compound, symmetry, case, measured, method, remark, result
TbCuAs₂, P4/nmm, -, "a = 3.882, c = 9.867 Å (ZrCuSi2 type, 11 K, high-resolution neutron powder diffraction)", PBEsol, -, a-axis length 3.881 angstrom; cell length c 9.516 angstrom; mass density 8.625 g cm⁻³; average distance from each atom to its closest neighbor 2.650 angstrom; min. Tb–1NN distance 2.907 angstrom; maximum distance from Tb to its first-shell neighbors 3.159 angstrom
Nb₄WSe₁₀, R3m, +1.5% biaxial strain in the (0001) plane, -, GFN1-xTB (tight binding), -, density of states within about 0.4 eV of the Fermi energy 0.857 states/eV per atom
Cu₂ScAlSe₄, Aem2, -, -, r2SCAN, -, mass density 4.660 g cm⁻³; average distance from each atom to its closest neighbor 2.416 angstrom; a-axis length 7.925 angstrom; cell length b 8.096 angstrom; cell length c 11.44 angstrom; average Sc-site bond length (4 nearest neighbors) 2.580 angstrom
Pb₃Si₃N₈, P-6, on the lattice of Ge3Si3N8, -, r2SCAN0, -, theoretical smallest valence-to-conduction band gap at the same k-point 2.328 eV
Nb6CuP2, P-62m, on the lattice of Zr6CuP2, -, r2SCAN, -, density of states within about 0.2 eV of the Fermi energy 0.950 states/eV per atom
Cs₂TaSBr₅, I4mm, -, -, PET-OMAD-S (machine-learned potential), -, min. optical phonon freq. at Γ (imag. as negative) 32.39 cm-1
Cd₆S₅Te, R3, -, -, HSE06, -, theoretical smallest valence-to-conduction band gap at the same k-point 1.888 eV
ZrNbMnFe, F-43m, -, -, r2SCAN, -, ΔHf 0.1 eV/atom
Ce₂FeO₄, I4/mmm, -, -, PBEsol+SOC, -, net magnetization 0.5 Bohr magnetons per atom
InAl5P2As4, P3m1, "-1.5% biaxial strain in the (0001) plane, other dimensions held", -, DD-PBE0, -, theoretical bandgap energy 1.1 eV
Pd3Ni3Cd2, Pmmm, -, -, r2SCAN, -, net magnetization 0.3 Bohr magnetons per atom
MgCoPb, P4/nmm, -, -, vdW-DF2, -, ΔHf 0.2 eV/atom
TaTcIrAl, P4₂/mmc, -, -, r2SCAN, -, mass density 13.90 g cm⁻³; average distance from each atom to its closest neighbor 2.684 angstrom
CZGeS, Aem2, -, -, PBEsol, -, electron effective mass 0.12 m0
MnP-type PdGe, Pnma, at 7.5 GPa, -, optB88-vdW, -, theoretical bandgap energy 0.0 eV
BaBiSe₂F, P4/nmm, +1.5% uniaxial strain along [110], -, evGW0@r2SCAN, -, theoretical bandgap energy 0.8 eV
Zr₂V₆SiGe₃, C2, -, -, MACE-MPA-0 (machine-learned potential), -, bulk modulus B0 146 GPa
lanthanum gallium oxide, Pm-3m, -, -, r2SCAN, -, electron effective mass 0.60 m0
Nb₁₀Si₇, P-31m, -, -, HSE06, -, cell volume per atom 16 Å^3/atom
Ca₄GaTaO₈, Cmmm, -, -, r2SCAN, -, cell volume per atom 13 Å^3/atom
Y₂ScAlN₄, Pmm2, -, -, RPA@r2SCAN, -, ΔHf -1.7 eV/atom
Mn2FeAs, F-43m, -1% uniaxial strain along [111], -, PBEsol, -, net magnetization 0.8 Bohr magnetons per atom
Hf₆P₂As, P-62m, -, -, HSE06, -, density of states within about 0.2 eV of the Fermi energy 0.448 states/eV per atom
Zr₃InN, Pm-3m, -2% uniaxial strain along [001], -, r2SCAN, -, uniaxial tensile stress (negative in compression) 0.034 GPa
YFeIn, C2/m, -, -, r2SCAN+rVV10, doubtful: it includes the strain energy of another functional's geometry, ΔHf -0.2 eV/atom
TaVZr₂Se₈, P-1, -, -, r2SCAN, -, net magnetization 0.2 Bohr magnetons per atom
NbMoN₂, P-6m2, -, -, optB88-vdW, without LO-TO splitting, ω_max(Γ) 563 cm-1
GdNi₂P₂, I4/mmm, -1.6% uniaxial strain along [100], -, PBEsol, -, cell volume per atom 14 Å^3/atom
Zr₅Se₈Te₂, P3m1, -, -, HSE06, doubtful: it includes the strain energy of another functional's geometry, ΔHf -1.5 eV/atom
NiRh2Ti3, P-3m1, -, -, PET-OMat-S (machine-learned potential), -, ΔHf -0.6 eV/atom
Ca₂Ti₂As₂OCl₂, I4/mmm, -, -, MS-B86bl, -, density of states within about 0.2 eV of the Fermi energy 0.244 states/eV per atom; spin polarization near the Fermi level 42.04 %; maximum atom-resolved spin moment 0.556 μ_B
SnGePb4, P3m1, -, -, LDA, -, density of states within about 0.4 eV of the Fermi energy 0.232 states/eV per atom